crystal & space group & case & experiment & method & remark & result \\
\hline
Hg2PCl & P3m1 & - & - & r2SCAN & - & mean atomic volume 28.8 Å^3/atom \\
Cd$_2$HgS$_2$Se & P3m1, no. 156 & - & - & Stillinger-Weber (force field) & without LO-TO splitting & highest phonon wavenumber at q = 0 (without LO–TO splitting) 366 cm^-1 \\
PbCdSnTe$_3$ & Cm, no. 8 & uniaxial strain ε = +3% along [100] & - & PBEsol & - & E$_{strained}$ − E$_{unstrained}$ 5.990 meV/atom; uniaxial stress σ (positive in tension) 1.743 GPa \\
tetragonal PbTiO3 & P4mm & - & - & HSEsol & - & computed minimum direct band gap 3.515 eV \\
Cs$_2$CdSnCl$_6$ & P4/mmm, no. 123 & - & - & HSE06@PBE & - & computed minimum direct band gap 1.847 eV \\
scandium aluminate & Cm, no. 8 & uniaxial strain ε = -2.4% along [001] & unstrained ScAlO3 (Pnma): volume 9.30 Å³/atom (293 K, diffraction) & SevenNet-l3i5 (machine-learned potential) & - & mean atomic volume 11.3 Å^3/atom \\
InAu7O4 & C2/m & - & - & r2SCAN & - & CBM effective mass 0.74 m0 \\
4H-tin(IV) selenide & P6$_3$mc, no. 186 & ε$_{biax}$ = -1.5% in the (0001) plane & unstrained SnSe2 (P-3m1): volume 25.64 Å³/atom (diffraction) & MACE-MPA-0+D3(BJ) (machine-learned potential) & - & mean atomic volume 25.4 Å^3/atom \\